{"compound": "CoPd4Al5", "space_group": "P4/mmm", "system": "(101) surface, 5.8 Å film", "method": "PBEsol", "net magnetic moment [μB/atom]": 0.02}
{"compound": "La6AuGa", "space_group": "C2/m, #12", "method": "r2SCAN", "lattice constant a [Å]": 7.840, "lattice constant b [Å]": 7.843, "lattice constant c [Å]": 8.958}
{"compound": "KSrBi", "space_group": "P6_3/mmc, #194", "system": "(10-10) slab, 15.3 Å thick", "method": "HSE06", "remark": "doubtful: it includes the strain energy of another functional's geometry", "surface energy [J/m2]": 0.81}
{"compound": "ordered Cd0.2Hg0.8S0.2Se0.8", "space_group": "Imm2, #44", "system": "(010) slab, 4.3 Å thick", "method": "r2SCAN+D4", "ionization energy [eV]": 5.62}
{"compound": "NaBeP", "space_group": "P4/nmm, #129", "system": "(100) slab, 9.4 Å thick", "method": "HSE06", "computed band gap [eV]": 1.83}
{"compound": "Ga2AlAs3", "space_group": "R3, #146", "system": "Ge_{Al} (site 1 of 2), 1 of 8 replaced", "method": "N12", "remark": "doubtful: it includes the strain energy of another functional's geometry", "substitution energy [eV]": 1.25}
{"compound": "ordered BaSe0.5Te0.5", "space_group": "Pmmn, #59", "system": "(010) slab, 6.8 Å thick", "method": "LDA", "electron affinity [eV]": 2.02}
{"compound": "Y5Ru4Ni", "space_group": "P4/mmm", "system": "(101) surface, 13.2 Å film", "method": "LDA", "computed band gap [eV]": 0.00}
{"compound": "K2PbSeTe", "space_group": "P21/m", "system": "(010) surface, 11.3 Å film", "method": "HSEsol", "ionization energy [eV]": 4.38}
{"compound": "SnTe2", "space_group": "P-3m1, #164", "system": "(0001) slab, 11.4 Å thick", "method": "HISS", "density of states within about 0.2 eV of the Fermi level [states/eV per atom]": 0.189}
{"compound": "FePd3Cu", "space_group": "Cmcm, #63", "system": "(110) slab, 7.6 Å thick", "method": "vdW-DF-C09", "remark": "doubtful: it includes the strain energy of another functional's geometry", "surface energy [J/m2]": 2.38}
{"compound": "Co2Ni2Cu", "space_group": "P-3m1, #164", "system": "(10-10) slab, 4.3 Å thick", "method": "PBEsol", "net magnetic moment [μB/atom]": 0.97}
{"compound": "MgLaSn", "space_group": "P6_3/mmc, #194", "system": "Bi_{Sn}, 1 of 12 replaced", "method": "optB88-vdW", "density of states within about 0.4 eV of the Fermi level [states/eV per atom]": 0.357}
{"compound": "Cs2GeSeTe", "space_group": "P2_1/m, #11", "system": "(010) slab, 6.6 Å thick", "method": "HSE06", "electron affinity [eV]": 1.68}
{"compound": "Ca5Ga2Al", "space_group": "Fmmm, #69", "method": "SCAN+rVV10", "density of states within about 0.4 eV of the Fermi level [states/eV per atom]": 0.763}
{"compound": "VPd", "space_group": "P4/nmm, #129", "system": "(001) slab, 5.9 Å thick", "method": "HSE06", "work function [eV]": 4.87}
{"compound": "blossite (Cu2V2O7)", "system": "(010) slab, 10.2 Å thick", "expt.": "bulk Cu2V2O7 (Fdd2): band gap 2.13 eV (powder, diffuse reflectance)", "method": "PBEsol", "remark": "not the ground state", "computed band gap [eV]": 0.00}
{"compound": "LiZrRhSn", "space_group": "F-43m, #216", "system": "(110) slab, 4.5 Å thick", "method": "N12", "electron affinity [eV]": 2.68}
{"compound": "Ag2SiSeTe2", "space_group": "Cmc2_1, #36", "method": "PBEsol", "shear modulus (Hill average) [GPa]": 14.86, "Young's modulus (Hill average) [GPa]": 40.65, "Poisson's ratio (Hill average)": 0.368, "longitudinal speed of sound in a polycrystal [km/s]": 3.491, "transverse speed of sound in a polycrystal [km/s]": 1.595}
{"compound": "YScPd2Ga2", "space_group": "P-3m1", "method": "PBEsol", "density of states within about 0.2 eV of the Fermi level [states/eV per atom]": 0.557}
{"compound": "ordered Ba2AuAs0.5P0.5", "space_group": "P2/m, #10", "system": "S_{P}, 1 of 4 replaced", "method": "PBEsol", "substitution energy [eV]": -2.12}
{"compound": "Y2PdGa", "space_group": "Fm-3m, #225", "system": "Pd_{Y}⁰, supercell of 32 atoms", "method": "HSE06", "density of states within about 0.4 eV of the Fermi level [states/eV per atom]": 0.505}
{"compound": "nadorite (PbSbO2Cl)", "expt.": "volume 18.69 Å³/atom (diffraction)", "method": "MACE-MPA-0 (machine-learned potential)", "volume [Å³/atom]": 20.0}
{"compound": "A15 V3Pt", "space_group": "Pm-3n, #223", "system": "Ta_{V}, 1 of 24 replaced", "method": "OFR2", "remark": "doubtful: it includes the strain energy of another functional's geometry", "substitution energy [eV]": 0.22}
{"compound": "Ag4Cu3Al", "space_group": "R3m, #160", "method": "PBEsol", "bulk modulus [GPa]": 128}
{"compound": "hP12-WB2", "space_group": "P63/mmc", "method": "HISS", "density of states within about 0.4 eV of the Fermi level [states/eV per atom]": 0.205}
{"compound": "TiV3Pd8", "space_group": "C2/m", "method": "SevenNet-0 (machine-learned potential)", "shear modulus (Hill average) [GPa]": 37.08, "Young's modulus (Hill average) [GPa]": 103.6, "highest zone-centre vibration of the computed cell [cm⁻¹]": 206.4, "energy of mixing from VPd2 and TiPd2 in the Immm structure [meV/atom]": -17.36, "Poisson's ratio (Hill average)": 0.397, "longitudinal speed of sound in a polycrystal [km/s]": 4.711}
{"compound": "ordered Ga0.5Al0.5Cl2", "space_group": "P2_1/c, #14", "system": "Se_{Cl} (site 2 of 4), 1 of 16 replaced", "method": "mBJ", "computed gap between filled and empty levels [eV]": 2.045}
{"compound": "Ba4LaO5", "space_group": "I4", "system": "(100) surface, 17.1 Å film", "method": "HSEsol", "computed band gap [eV]": 0.00}
{"compound": "In3Ga2Te5", "space_group": "C2/m", "method": "r2SCAN-L", "density of states within about 0.2 eV of the Fermi level [states/eV per atom]": 0.392}
{"compound": "ordered Ga0.2Al0.8P0.8As0.2", "space_group": "Cm, #8", "system": "V_{P}⁰ (site 1 of 4), supercell of 30 atoms", "method": "HSE12", "computed gap between filled and empty levels [eV]": 0.000}
{"compound": "Zr2Al2Si2C5", "space_group": "R-3m, #166", "method": "TASK", "density of states within about 0.4 eV of the Fermi level [states/eV per atom]": 0.116}